Simulation summary

Crystal  Symmetry  Method  Formation energy per atom [eV/atom]  measured
RbInS2  C2/c  revPBE+D3  -1.01  -
GdCd4O(BO3)3  #8  RPBE  -1.88  -
P2Se5  #14  DFT-r2SCAN  -0.04  -
demicheleite-(Br) (BiSBr)  Pnma  rVV10  -0.58  formation enthalpy = -168.2 kJ/mol (powder, 298 K, decomposition pressure measurements)
SbSeI  #62  vdW-DF3-opt2  -0.32  formation enthalpy = -22.3 kcal/mol (vapour pressure measurement)
1T-ZrS2  P-3m1  DFT (LDA)  -1.60  formation enthalpy = -577.4 kJ/mol, or -1.995 eV/atom (hexagonal, 298 K)
UAl3  Pm-3m  revPBE+D3  -0.06  formation enthalpy = -114.3 kJ/mol
xenotime HoPO4  -  DFT-PBEsol  -3.14  formation enthalpy = -1972 kJ/mol (powder, 298.15 K, oxide-melt solution calorimetry)
fergusonite LaNbO4  #15  BLYP  -3.33  -
K3Cu3Th2S7  #63  HSE06+D3  -1.53  -
K2Sn2S5  #15  optB86b-vdW  -0.84  -
PtPb  #194  DFT-PBE  -0.22  formation enthalpy = -69 kJ/mol, or -0.36 eV per atom (give or take 0.034, by direct synthesis calorimetry)
AgBiP2Se6  R-3  vdW-DF2  -0.15  -
CoSn-type RhPb  -  LAK  -0.07  formation enthalpy = -33 kJ/mol, or -0.171 eV/atom (high-temperature direct synthesis calorimetry)
tetragonal BiOI  P4/nmm  DFT-r2SCAN  -1.05  -
omeiite (OsAs2)  -  BEEF-vdW  -0.13  -